Task: estimate the r2SCAN result for Rb2HgPdF6 (space group I4/m).
Answer: cell volume per atom 17.9 Å3/atom

Q: What does r2SCAN+rVV10 give for Bi<sub>2</sub>Te<sub>3</sub> (space group C2/m)?
A: The cell volume per atom is 34.6 Å3/atom.
Experimentally, Bi2Te3 (R-3m) has a volume of 33.95 Å³/atom (diffraction).

Q: What does HSE06 give for HgMnF<sub>6</sub> (space group R-3)?
A: The computed smallest valence-to-conduction band separation at the same k-point is 4.47 eV.

Q: What does AFQMC on cohesion (with the RPA's size correction) give for β-B2O3 (space group Cmc21)?
A: The atomisation energy per atom calculated with AFQMC is 6.65 eV/atom and the correlation fraction of the cohesive energy (E<sub>coh</sub>^corr/E<sub>coh</sub>) is 27 %.
As measured, B2O3 (hexagonal, P3121) has a cohesive energy of 6.4718 eV per atom (0 K).

Task: estimate the r2SCAN result for CaEr<sub>6</sub>Rh<sub>2</sub>Po<sub>2</sub> (space group Imm2) (element: F) (remark: 4f levels left out).
Answer: average binding energy of interstitial F 6.05 eV, volume expansion upon F insertion 1.6 %, fluorine atoms accommodated per host formula unit 2, energy above competing phases after full F insertion 57 meV atom⁻¹ and mean binding energy of the F atoms taken up on filling 6.05 eV

Q: What does r2SCAN+rVV10 give for CoVOF<sub>6</sub> (space group P1)?
A: The magnetization M is 0.00 μ_B/atom.

Task: estimate the r2SCAN+rVV10 result for AgAuHgP<sub>2</sub> (space group Cmcm).
Answer: bulk modulus B<sub>0</sub> 75 GPa

Task: estimate the HSE06 result for CaGeF6 (space group Pna21).
Answer: computed smallest valence-to-conduction band separation at the same k-point 8.75 eV and crystallographic density D<sub>x</sub> 3.25 g/cm3

Q: What does r2SCAN give for PmAg<sub>4</sub>Zn<sub>2</sub> (space group I4/mmm)?
A: The cell volume per atom is 18.5 Å3/atom.

Task: estimate the r2SCAN result for NiCrF<sub>6</sub> (space group Fm-3m).
Answer: crystallographic density D<sub>x</sub> 3.42 g/cm3, formation energy ΔE<sub>cp</sub> relative to the most competing phases 40 meV atom⁻¹ and cohesive energy 4.21 eV/atom

Task: estimate the r2SCAN result for EuTa<sub>4</sub>C<sub>2</sub>N<sub>3</sub> (space group P6<sub>3</sub>mc).
Answer: maximum magnetic moment on an individual atom 6.51 Bohr magnetons, magnetic polarization J 0.00 T, absolute DOS spin polarization at E<sub>F</sub> 0.0 % and energetic preference for ferromagnetism over the lowest-lying alternative ordering -4 meV per magnetic atom

Q: What does r2SCAN give for NaNb<sub>3</sub>O<sub>6</sub> (space group Immm)?
A: The total DOS at the Fermi energy is 0.104 per eV per atom.

Q: What does r2SCAN give for Ca<sub>6</sub>MgNi<sub>2</sub> (space group Immm)?
A: The formation energy is -0.03 eV/atom.

Q: What does r2SCAN give for Zr<sub>2</sub>Co (space group I4/mcm)?
A: The magnetization M is 0.00 μ_B/atom.

Task: estimate the r2SCAN+rVV10 result for LuFeO3 (space group Pnma).
Answer: cell volume per atom 11.9 Å3/atom
Measurements on it find a volume of 10.94 Å³/atom (diffraction).

Task: estimate the PBE result for KBF<sub>4</sub> (space group F-43m).
Answer: computed smallest valence-to-conduction band separation at the same k-point 6.96 eV

Task: estimate the r2SCAN+rVV10 result for BeZn2P2 (space group P42/nmc).
Answer: magnetization M 0.00 μ_B/atom

Task: estimate the HSE06 result for Na<sub>2</sub>PdBr<sub>5</sub> (space group P-1).
Answer: computed smallest valence-to-conduction band separation at the same k-point 1.01 eV

Task: estimate the PBE result for FeOCl-type TiOCl.
Answer: magnetization M 0.00 μ_B/atom

Q: What does r2SCAN+rVV10 give for Pd<sub>3</sub>Cl<sub>8</sub> (space group C2/m)?
A: The formation energy is -0.62 eV/atom.

Task: estimate the r2SCAN+U result for CaSnF6 (space group R-3).
Answer: formation energy -3.34 eV/atom

Q: What does r2SCAN+U give for K2Ba2V3F12 (space group P-3)?
A: The cell volume per atom is 14.8 Å3/atom.

Task: estimate the r2SCAN result for TiF4 (space group I-4).
Answer: magnetization M 0.00 μ_B/atom

Task: estimate the diffusion Monte Carlo on cohesion (with LDA's fixed nodes, against r2SCAN) result for orthorhombic CaZrO<sub>3</sub>.
Answer: DMC correction to E<sub>coh</sub> 0.03 eV/atom